Simulation summary

When intermetallic AgZr (P-3m1, no. 164) is calculated with HSE06 (remark: doubtful: it relaxed to a cell whose proportions differ from the given one's by over 8%), the volume is 21.0 Å³/atom. As measured, AgZr (P4/nmm) has a volume of 19.85 Å³/atom (diffraction).
We ran PET-OMAD-S (machine-learned potential) on Pb3Sn3S2Se4 (P-3m1, no. 164) (uniaxial strain ∥ [1-100]: +2.25%) and found that its volume is 26.6 Å³/atom.
When β-Ge3N4 (P63/m, no. 176) (at a pressure of 10 GPa) is calculated with OFR2, the volume is 11.8 Å³/atom.
When the magnesium tin oxide Mg2SnO4 (Cmc21, no. 36) (at a pressure of 5 GPa) is calculated with PBEsol+D3(BJ), the volume is 10.3 Å³/atom.